B2 PdCu (Pm-3m) (under biaxial strain of -1% in the (111) plane) was studied in LDA, where its DOS within ~0.2 eV of EF equals 0.961 states/eV per atom, its mean Fermi velocity ⟨vF⟩ equals 3.162 10⁵ m/s, its elastic strain energy equals 3.019 meV/atom and its mean in-plane stress (negative in compression) equals -3.888 GPa. Within PBEsol+SOC, L12 Pt3Sn (Pm-3m) (+2% biaxial strain in the (001) plane) is found to have a DOS within ~0.2 eV of EF of 0.313 states/eV per atom and a mean Fermi velocity ⟨vF⟩ of 2.611 10⁵ m/s. In2N (R-3m) was studied in LDA (VWN), where its DOS within ~0.2 eV of EF equals 0.260 states/eV per atom. Within SCAN+rVV10, AuAsTe4 (C2/m) (P = 6 GPa) is found to have a DOS within ~0.2 eV of EF of 0.409 states/eV per atom. SrZn2GaSi (I4mm) was studied in HSE12s, where its DOS within ~0.2 eV of EF equals 0.205 states/eV per atom, its G_VRH equals 52.24 GPa, its E_Hill equals 121.9 GPa, its elastic tensor component C11 equals 120.8 GPa, its elastic tensor component C12 equals 28.74 GPa and its elastic tensor component C13 equals 28.77 GPa. Y3GaN (Pm-3m) was studied in GGA-PBEsol, where its DOS within ~0.2 eV of EF equals 0.361 states/eV per atom, its G_VRH equals 71.08 GPa, its E_Hill equals 171.2 GPa, its elastic tensor component C11 equals 208.3 GPa, its elastic tensor component C12 equals 40.50 GPa and its elastic tensor component C44 equals 63.63 GPa. Mo2CuAl (P4/mmm) (on the lattice of Ti2CuAl) was studied in r2SCAN+rVV10, where its DOS within ~0.2 eV of EF equals 0.488 states/eV per atom and its mean Fermi velocity ⟨vF⟩ equals 5.234 10⁵ m/s. Within GGA-PBEsol, Sc2Ru2Al (Immm) (under biaxial strain of +0.8% in the (001) plane) is found to have a DOS within ~0.2 eV of EF of 0.666 states/eV per atom, an elastic strain energy of 1.764 meV/atom and a mean in-plane stress (negative in compression) of 2.112 GPa. Within optB86b-vdW, AlMo4 (I4/m) is found to have a DOS within ~0.2 eV of EF of 0.571 states/eV per atom. alpha-Ti (P6_3/mmc) (under biaxial strain of +1.5% in the (10-10) plane) was studied in r²SCAN, where its DOS within ~0.2 eV of EF equals 0.982 states/eV per atom, its mean Fermi velocity ⟨vF⟩ equals 2.981 10⁵ m/s, its directionally averaged bare plasma frequency equals 3.797 eV, its ρ × λ (directional average) equals 12.25 10⁻¹⁶ Ω m², its elastic strain energy equals 4.935 meV/atom and its mean in-plane stress (negative in compression) equals 2.920 GPa. In experiments on unstrained Ti (P63/mmc), the plasma energy is 2.52 eV (Drude fit by eye to infrared optical constants). WTiSiN (Pmm2) was studied in r²SCAN, where its DOS within ~0.2 eV of EF equals 0.314 states/eV per atom, its mean Fermi velocity ⟨vF⟩ equals 4.535 10⁵ m/s, its directionally averaged bare plasma frequency equals 3.930 eV and its ρ × λ (directional average) equals 16.45 10⁻¹⁶ Ω m². ThSi2-type YSi2 was studied in GGA-PBEsol, where its DOS within ~0.2 eV of EF equals 0.409 states/eV per atom, its directionally averaged bare plasma frequency equals 5.384 eV, its in-plane Drude plasma frequency equals 4.866 eV, its ωp ∥ c equals 6.292 eV, its ρ × λ (directional average) equals 12.28 10⁻¹⁶ Ω m² and its basal-plane ρλ equals 13.82 10⁻¹⁶ Ω m². Within r2SCAN+rVV10, NbNiCu2 (P4mm) is found to have a DOS within ~0.2 eV of EF of 0.524 states/eV per atom and a mean Fermi velocity ⟨vF⟩ of 4.566 10⁵ m/s. Within optPBE-vdW, Pt3Si2 (R-3m) (same cell size and shape as Co3Si2) is found to have a DOS within ~0.2 eV of EF of 0.374 states/eV per atom. Sn2Ge3C (P3m1) (+2.4% biaxial strain in the (10-10) plane, other dimensions held) was studied in HSE, where its DOS within ~0.2 eV of EF equals 0.101 states/eV per atom, its elastic strain energy equals 14.40 meV/atom and its mean in-plane stress (negative in compression) equals 4.015 GPa. Within WC, ordered Ba0.75Ca0.25 (Fm-3m) is found to have a DOS within ~0.2 eV of EF of 1.684 states/eV per atom. Within HSE, BaMgAl3 (I-4m2) (+1% [100] uniaxial strain) is found to have a DOS within ~0.2 eV of EF of 0.291 states/eV per atom, an elastic strain energy of 0.614 meV/atom and a uniaxial stress (+ tensile, − compressive) of 0.751 GPa. Within PBEsol+SOC, SrZnSi (P6_3/mmc) (same cell size and shape as BaZnSi) is found to have a DOS within ~0.2 eV of EF of 0.338 states/eV per atom. W2MoGeC4 (P3m1) (under biaxial strain of -1% in the (11-20) plane) was studied in LDA, where its DOS within ~0.2 eV of EF equals 0.536 states/eV per atom. FeIr7 (Fm-3m) (at 10 GPa) was studied in HISS (remark: not the ground state; doubtful), where its DOS within ~0.2 eV of EF equals 0.548 states/eV per atom. Within GGA-PBEsol, ZrTa3C4 (Cmmm) is found to have a DOS within ~0.2 eV of EF of 0.297 states/eV per atom. Within LDA, HfZrPtSe6 (P3m1) (+1% biaxial strain in the (0001) plane, other dimensions held) is found to have a DOS within ~0.2 eV of EF of 0.162 states/eV per atom, an elastic strain energy of 2.171 meV/atom and a mean in-plane stress (negative in compression) of 1.620 GPa. Within HSE, delafossite PdCoO2 (under biaxial strain of -0.8% in the (10-10) plane) is found to have a DOS within ~0.2 eV of EF of 0.075 states/eV per atom, an elastic strain energy of 2.307 meV/atom and a mean in-plane stress (negative in compression) of -4.620 GPa. Y2NiAg (Amm2) was studied in r2SCAN-L, where its DOS within ~0.2 eV of EF equals 0.691 states/eV per atom and its mean Fermi velocity ⟨vF⟩ equals 3.851 10⁵ m/s.